Calculated properties

According to PBEsol, RaI4 (P-1) (remark: without LO-TO splitting) has an ω_max(Γ) of 165 cm⁻¹.
According to r2SCAN+rVV10, MnTe2 (No. 164) (remark: without LO-TO splitting) has an ω_max(Γ) of 232 cm⁻¹. In the lab, MnTe2 (Pa-3) shows a highest zone-centre phonon of 183 cm⁻¹ (single crystal, polarised Raman scattering).
According to SevenNet-0 (machine-learned potential), NaBGeO4 (I-4) (remark: without LO-TO splitting) has an ω_max(Γ) of 903 cm⁻¹.
According to PBEsol, Ba2MgAl2As4 (C2/m) (remark: without LO-TO splitting) has an ω_max(Γ) of 380 cm⁻¹.
According to PBEsol, InCuSTe (No. 9) (remark: without LO-TO splitting) has an ω_max(Γ) of 297 cm⁻¹.
At the PBEsol level, AgBa2O4 (No. 139) (remark: without LO-TO splitting) shows an ω_max(Γ) of 552 cm⁻¹.
According to PBEsol, Ni3Pd3Ge2Si (No. 189) (remark: without LO-TO splitting) has an ω_max(Γ) of 397 cm⁻¹.
At the PBEsol level, Nb3TiC2P2 (No. 156) (remark: without LO-TO splitting) shows an ω_max(Γ) of 637 cm⁻¹.
At the PBEsol level, BaAuIn2Si (I4mm) (remark: without LO-TO splitting) shows an ω_max(Γ) of 303 cm⁻¹.
According to rVV10, TiTe5 (No. 63) (remark: without LO-TO splitting) has an ω_max(Γ) of 251 cm⁻¹.
According to MACE-MPA-0 (machine-learned potential), Ag5Pt2 (No. 12) (remark: without LO-TO splitting) has an ω_max(Γ) of 149 cm⁻¹.
At the PET-OMat-S (machine-learned potential) level, Co3Ir4Ru (No. 123) (remark: without LO-TO splitting) shows an ω_max(Γ) of 258 cm⁻¹.
According to PET-OMat-S (machine-learned potential), Eu5Pd2 (C2/c) (remark: without LO-TO splitting) has an ω_max(Γ) of 110 cm⁻¹.
According to PBEsol, Al2InTi3 (No. 123) (remark: without LO-TO splitting) has an ω_max(Γ) of 318 cm⁻¹.
At the PBEsol level, Rb4SSe (R-3m) (remark: without LO-TO splitting) shows an ω_max(Γ) of 161 cm⁻¹.
According to MACE-MPA-0 (machine-learned potential), BiIn2O5 (No. 15) (remark: without LO-TO splitting) has an ω_max(Γ) of 553 cm⁻¹.
According to PBEsol, Sc4BBi2 (No. 139) (remark: without LO-TO splitting) has an ω_max(Γ) of 570 cm⁻¹.
According to PBEsol, Y7Pd2S2 (Imm2) (remark: without LO-TO splitting) has an ω_max(Γ) of 255 cm⁻¹.
According to PBEsol, ZnAgZr4 (No. 123) (remark: without LO-TO splitting) has an ω_max(Γ) of 203 cm⁻¹.
At the PBEsol level, CdCaPH (No. 186) (remark: without LO-TO splitting) shows an ω_max(Γ) of 1333 cm⁻¹.
According to rVV10, TlRuOCl4 (No. 12) (remark: without LO-TO splitting) has an ω_max(Γ) of 685 cm⁻¹.
According to PBEsol, VNi2Ga (P4/mmm) (remark: without LO-TO splitting) has an ω_max(Γ) of 284 cm⁻¹.
According to PBEsol, Ni7Pt4Fe (No. 2) (remark: without LO-TO splitting) has an ω_max(Γ) of 274 cm⁻¹.
According to SevenNet-0+D3(BJ) (machine-learned potential), AlRbS2 (No. 40) (remark: without LO-TO splitting) has an ω_max(Γ) of 495 cm⁻¹.